beta-Si3N4; DFT (PBE) (remark: doubtful: it includes the strain energy of another functional's geometry); formation energy: -1.0 eV per atom; vs expt.: formation enthalpy = -828 kJ/mol (powder, 298.15 K, fluorine combustion calorimetry)
LiF; DFT (PBE) (remark: doubtful: it includes the strain energy of another functional's geometry); formation energy: -2.9 eV per atom; vs expt.: formation enthalpy = -145.5 kcal/mol (293 K)
In2C3N6 (R-3c); PBE+D4 (remark: doubtful: it includes the strain energy of another functional's geometry); formation energy: 0.0 eV per atom
Pt2NiCd (C2/m); PET-OMat-S (machine-learned potential); formation energy: -0.1 eV per atom
Ta3Nb3PN5 (C2); DFT (PBE); formation energy: -0.9 eV per atom
Ge2SSe (Pmc2_1); SCAN (remark: doubtful: it includes the strain energy of another functional's geometry); formation energy: -0.2 eV per atom
Sb2Se3, nanosheet; PBE+D3; formation energy: -0.2 eV per atom
Pt3Te4S2 (R3); PET-OMat-S (machine-learned potential); formation energy: -0.4 eV per atom
K3NaSe2 (P-4m2); DFT (PBE); formation energy: -1.1 eV per atom
MgZnSn2O6 (R3); MS2 (remark: doubtful: it includes the strain energy of another functional's geometry); formation energy: -1.9 eV per atom
Hf2V2CN3 (C2/m); PET-OMAD-S (machine-learned potential); formation energy: -1.3 eV per atom
Ga6PAs5 (P3m1); DFT-LDA (remark: doubtful: it includes the strain energy of another functional's geometry); formation energy: -0.3 eV per atom
chalcopyrite AgAlTe2; MACE-MPA-0 (machine-learned potential); formation energy: -0.4 eV per atom
Lu8Te (P-62m); DFT (PBEsol) (remark: doubtful: it includes the strain energy of another functional's geometry); formation energy: -0.3 eV per atom
FeCoB2 (I-4m2); r2SCAN meta-GGA (remark: doubtful: it includes the strain energy of another functional's geometry); formation energy: -0.3 eV per atom
Cu6In3AlGa2O12 (P-31m); DFT (PBE); formation energy: -1.3 eV per atom